Simulation summary

* BiScTe₃(0001) slab (space group R3m): r2SCAN+rVV10 surface energy σ 0.23 J m⁻²
* beta-BiFeO3 (space group Pnma): r2SCAN+U calculated density 8.64 g/cc, E_hull (compound itself excluded from the hull) 23 meV atom⁻¹ [lab value: BiFeO3 (R3c): density = 8.4 g/cm³]
* CoAl₂(111) slab (space group Fd3̄m): the study of adsorption in the RPA (on RPBE's orbitals and structures) ΔE_RPA(top − best non-top site) for CO 0.23 eV
* zincblende GeSi: HSE06 computed direct band gap 2.55 eV, computed E_g (with SOC) 1.03 eV [lab value: Si0.5Ge0.5 (alloy, amorphous): optical gap = 1.43 eV (film, hydrogenated a-Si,Ge:H, about 50 at.% Ge, magnetron sputtered, Tauc plot)]
* Zr8F (space group P-3m1), no spin: r2SCAN calculated density 6.44 g/cc, atomisation energy per atom 5.64 eV atom⁻¹, N(E_F) 0.692 per eV per atom
* InGeTe₃ (space group R3̄): r2SCAN+rVV10 heat of formation -0.27 eV atom⁻¹
* Zn₂Ga₂O₅ (space group R3m), Znᵢ defect: r2SCAN, against HSE06's band edges ionisation energy of the defect's deepest level with respect to the closer band edge 0.80 eV
* doubly ordered perovskite NaNdMnWO₆: r2SCAN+U calculated density 6.76 g/cc
* Ho₅V₂O₁₂(112̄) slab (space group C2/m): r2SCAN+rVV10 (remark: about 0.3 eV less on a face of like energy; the crystal distorts in a learned potential; 4f levels left out) semilocal EA 4.45 eV, ionization energy (IE) calculated with a semilocal XC functional 5.28 eV
* Na₆PdSn₂(112̄6) slab (space group R3̄m): r2SCAN WF 2.57 eV
* calcia: a search for surface states (r2SCAN) computed energy depth to which empty surface states extend into the bandgap 0.57 eV, computed in-gap extent of occupied surface states above the bulk VBM 0.13 eV, computed portion of the bandgap spanned by surface states 0.70 eV
* LiMgCuAl(331) slab (space group F4̄3m): PBEsol surface energy σ 1.10 J m⁻²
* Mg₃SbN (space group Pm3̄m): HSE06 computed direct band gap 1.56 eV, computed E_g (with SOC) 1.26 eV [lab value: Mg3SbN (Pm-3m): smallest direct gap = 1.3 eV (film, 295 K, optical absorption onset)]
* HgGa₄As₄S (space group Cm): r2SCAN+rVV10 K_0 71 GPa
* TaSe₅ (space group Cmcm): r2SCAN+D4 magnetic moment per atom 0.00 μB per atom
* sodium metagermanate (space group Cmc2₁): the study of doping limits (r2SCAN, against HSE06's band edges) n-type Fermi-level limit below E_C -0.40 eV, p-type pinning level E_pin − E_VBM 0.80 eV